{"formula": "Mg11Ni2Mn7Ge10O40", "sg": "R-3m", "xc": "DFT-r2SCAN", "calculated Eg (direct) [eV]": 1.00}
{"formula": "HfGeTe3", "sg": "Pnma", "xc": "DFT-HSE06", "calculated Eg (direct) [eV]": 0.55, "calculated band gap in the presence of spin-orbit coupling [eV]": 0.36}
{"formula": "Sr2ZrSe4", "sg": "P-62m", "xc": "DFT-r2SCAN", "calculated Eg (direct) [eV]": 1.15}
{"formula": "2H-WS2", "sg": "P63/mmc", "xc": "DFT-HSE06", "calculated Eg (direct) [eV]": 2.24, "calculated band gap in the presence of spin-orbit coupling [eV]": 1.52, "observed": "smallest direct gap = 1.97 eV (roughly, as the A exciton's energy, at an unstated temperature, by spectroscopic ellipsometry, on exfoliated multilayer flakes), band gap = 1.4 eV (2H, bulk, indirect)"}
{"formula": "Rb7TlGe7SiTe12", "sg": "P1", "xc": "DFT-HSE06", "calculated Eg (direct) [eV]": 2.09, "calculated band gap in the presence of spin-orbit coupling [eV]": 1.92}
{"formula": "Cu2Ga2O5", "sg": "P4/mmm", "xc": "DFT-r2SCAN", "calculated Eg (direct) [eV]": 1.37}
{"formula": "orthorhombic NbO(PO4)", "sg": "Pnma", "xc": "DFT-r2SCAN", "calculated Eg (direct) [eV]": 2.77}
{"formula": "LiBiSe2", "sg": "R-3m", "xc": "DFT-HSE06", "calculated Eg (direct) [eV]": 1.54}
{"formula": "Zr2(CN2)N2", "sg": "P63/mmc", "xc": "DFT-r2SCAN", "calculated Eg (direct) [eV]": 2.61}
{"formula": "Cu5FeAlRh5O13", "sg": "P3m1", "xc": "r2SCAN+U", "calculated Eg (direct) [eV]": 1.04}
{"formula": "PO2", "sg": "P21/m", "xc": "DFT-HSE06", "calculated Eg (direct) [eV]": 5.76}
{"formula": "MgZnBe4N4", "sg": "C2/m", "xc": "DFT-r2SCAN", "calculated Eg (direct) [eV]": 4.48}
{"formula": "Be4SiC3", "sg": "R-3m", "xc": "DFT-HSE06", "calculated Eg (direct) [eV]": 4.26}
{"formula": "1T-Sc2CCl2", "sg": "P-3m1", "xc": "DFT-HSE06", "calculated Eg (direct) [eV]": 2.04}
{"formula": "Ta3N3SeS2", "sg": "C2/m", "xc": "B3LYP", "calculated Eg (direct) [eV]": 1.70, "calculated band gap in the presence of spin-orbit coupling [eV]": 1.54, "density ρ [g/cc]": 5.56, "decomposition energy (negative if stable) [meV per atom]": -2}
{"formula": "FeMoO4", "sg": "C2/m", "xc": "r2SCAN+U", "calculated Eg (direct) [eV]": 1.25}